First-principles data

ZnHg₇Se₃Te₅ in R3m
functional: GGA-PBEsol
volume: 31.6 Å³ per atom

ordered Cd₀.₅Hg₀.₅S in Cm, +0.5% uniaxial strain along [100]
functional: GLLB-SC
electron effective mass: 0.10 electron masses

wurtzite cadmium selenide in P6₃mc
functional: PBEsol+D3(BJ)
volume: 27.2 Å³ per atom
measured: volume 28.05 Å³/atom (diffraction)

disilicon dinitride oxide (Si₂N₂O) in Cmc2₁
functional: GGA-PBE
theoretical smallest direct gap: 4.906 eV

ordered HgSe₀.₅Te₀.₅ in P4̄m2
functional: GGA-PBEsol
volume: 31.8 Å³ per atom

SnHf₂GeO₈ in P2
functional: r2SCAN meta-GGA
theoretical band gap: 3.92 eV

ordered In₀.₅Al₀.₅N in P3m1
functional: GGA-PBEsol
lattice constant a: 3.312 Å
lattice constant c: 16.30 Å
density: 5.464 g/cm³
mean distance to the nearest neighbour: 1.966 Å

PbF2 in P212121, +4.5% shear strain between [100] and [010]
functional: GGA-PBEsol
mean distance to the nearest neighbour: 2.311 Å
shortest distance from Pb to its first shell of neighbours: 2.296 Å
longest distance from Pb to its first shell of neighbours: 2.705 Å